{"compound": "cubic BAs", "space_group": "F-43m", "system": "at 9 GPa", "method": "PBE", "volume per atom [Å3/atom]": 13, "lab value": "BAs (F-43m) at ambient pressure: volume = 13.63 Å³/atom (diffraction)"}
{"compound": "wurtzite boron phosphide", "system": "+2.4% isotropic strain within the (11-20) plane", "method": "SCAN", "volume per atom [Å3/atom]": 12, "lab value": "unstrained BP (F-43m): volume = 11.68 Å³/atom (diffraction)"}
{"compound": "SrGaSiH", "space_group": "P3m1, No. 156", "method": "LAK", "volume per atom [Å3/atom]": 19, "lab value": "volume = 19.00 Å³/atom (diffraction)"}
{"compound": "C54 titanium disilicide", "space_group": "Fddd, No. 70", "system": "uniaxially strained by +1.5% along [010]", "method": "r2SCAN", "volume per atom [Å3/atom]": 14, "lab value": "unstrained TiSi2 (Fddd): volume = 14.14 Å³/atom (diffraction)"}
{"compound": "B2NP", "space_group": "P-4m2, No. 115", "method": "r2SCAN", "volume per atom [Å3/atom]": 9}
{"compound": "B3 aluminum phosphide", "system": "+1.6% isotropic strain within the (110) plane", "method": "WC", "volume per atom [Å3/atom]": 21}
{"compound": "Li4Zn4AsP3", "space_group": "P-43m, No. 215", "method": "PET-OMAD-S (machine-learned potential)", "volume per atom [Å3/atom]": 16}
{"compound": "ordered Hg0.5Mg0.5Se", "space_group": "R3m, No. 160", "method": "PBEsol", "volume per atom [Å3/atom]": 28}
{"compound": "B1 magnesium oxide", "method": "LDA", "volume per atom [Å3/atom]": 9, "lab value": "volume = 9.35 Å³/atom (300 K, diffraction)"}
{"compound": "tetragonal calcium carbide", "method": "PBEsol", "volume per atom [Å3/atom]": 15, "lab value": "CaC2 (P-1): volume = 16.32 Å³/atom (diffraction)"}
{"compound": "antifluorite Li2Te", "space_group": "Fm-3m", "method": "PET-OMat-S (machine-learned potential)", "volume per atom [Å3/atom]": 23, "lab value": "volume = 22.93 Å³/atom (diffraction)"}
{"compound": "hawleyite (cadmium sulfide)", "system": "external pressure of 8 GPa", "method": "Stillinger-Weber (force field)", "volume per atom [Å3/atom]": 22, "lab value": "CdS (F-43m) at ambient pressure: volume = 24.81 Å³/atom (diffraction)"}